DFT results

Task: estimate the r2SCAN+rVV10 result for GdSbBr₆(001) surface in C2.
Answer: IP 7.0 eV

Task: estimate the DFT (r2SCAN) result for ScCoSi₃ in Cmmm.
Answer: magnetic moment 0.0 μ_B/atom

Task: estimate the DFT (r2SCAN) result for Ba₃Pt₈Tl in R3m.
Answer: formation enthalpy -0.7 eV/atom

Q: What does DFT (PBEsol) give for Hf₃C₂N in P3̄m1?
A: The formation enthalpy is -1.3 eV/atom.

Q: What does DFT (r2SCAN) give for LiTl₃O₂ in P1̄?
A: The calculated energy band gap is 1.0 eV.

Task: estimate the G0W0 from r2SCAN result for wurtz-stannite Ag₂CdSiS₄.
Answer: quasi-particle gap from single-shot GW 2.37 eV
In the lab, it shows a band gap of 2.56 eV (powder, diffuse reflectance).

Q: What does r2SCAN+rVV10 give for HfTaGe in Pnma?
A: The calculated energy band gap is 0.0 eV.

Task: estimate the hybrid DFT (HSE06) result for MgCd7O8 in Cm.
Answer: magnetic moment 0.0 μ_B/atom

Q: What does DFT (r2SCAN) give for La₅Sb₃(101̄2) surface in P6₃/mcm?
A: The WF is 2.9 eV.

Q: What does DFT (r2SCAN) give for Fe8Si in I4/mmm?
A: The magnetic moment is 2.3 μ_B/atom.

Q: What does DFT (r2SCAN) give for Nd₁₁Ir₄Tl₉(100) surface in Cmmm?
A: The specific surface energy is 0.9 J/m^2.

Q: What does DFT (r2SCAN) give for ZnNi₂O₃(O₂) in C2/m?
A: The formation enthalpy is -1.0 eV/atom.

Task: estimate the hybrid DFT (HSE06) result for stannite Ag₂ZnSiSe₄.
Answer: calculated smallest direct band-gap energy E_g,dir 1.51 eV and calculated band gap in the presence of spin-orbit coupling 1.43 eV

Q: What does DFT (r2SCAN) give for the (10-11) surface of Ca3Ag2Al7 in R-3m?
A: The WF is 3.1 eV.

Q: What does DFT (r2SCAN) give for TiMoPd6 in Pmm2?
A: The magnetic moment is 0.0 μ_B/atom.

Q: What does r2SCAN+rVV10 give for t-ZrO₂(102) surface?
A: The specific surface energy is 1.7 J/m^2.
Measurements on ZrO2 (tetragonal, P42/nmc) find a mean surface energy of 0.9 J/m² (nanostructure, surface enthalpy, nanocrystalline samples, area from XRD crystallite size, oxide melt solution calorimetry).

Task: estimate the DFT (r2SCAN) result for α-PdBi₂ in C2/m.
Answer: V/N 26 Å3/atom
In experiments on it, the volume is 24.95 Å³/atom (diffraction).

Q: What does hybrid DFT (HSE06) give for Gd₂OS₂ in Pnma?
A: The calculated energy band gap is 3.0 eV.

Q: What does DFT (r2SCAN) give for Fe₂CoB₂ in Cmmm?
A: The K_0 is 202 GPa.

Task: estimate the DFT (r2SCAN) result for the (210) surface of HfMoSi in Pnma.
Answer: r2SCAN-calculated oxygen adsorption energy ΔE_O -2.211 eV

Task: estimate the hybrid DFT (HSE06) result for Zn₂As₂O₇ in C2/c.
Answer: calculated energy band gap 4.2 eV

Q: What does G0W0 from r2SCAN (with r2SCAN's spin-orbit coupling added) give for Li₂Sc₂B₂TeO₁₀ in P2₁/c?
A: The calculated direct bandgap E_g,dir (G0W0 with SOC) is 6.47 eV and the calculated energy of the minimum direct gap above E_g in G₀W₀ with SO coupling is 0.17 eV.

Task: estimate the DFT (r2SCAN) result for LaFe₂AsN(102) surface in Cmcm.
Answer: WF 3.4 eV

Task: estimate the hybrid DFT (HSE06) result for Ca₃LaP₃ in R3c.
Answer: calculated smallest direct band-gap energy E_g,dir 1.85 eV and calculated band gap in the presence of spin-orbit coupling 1.26 eV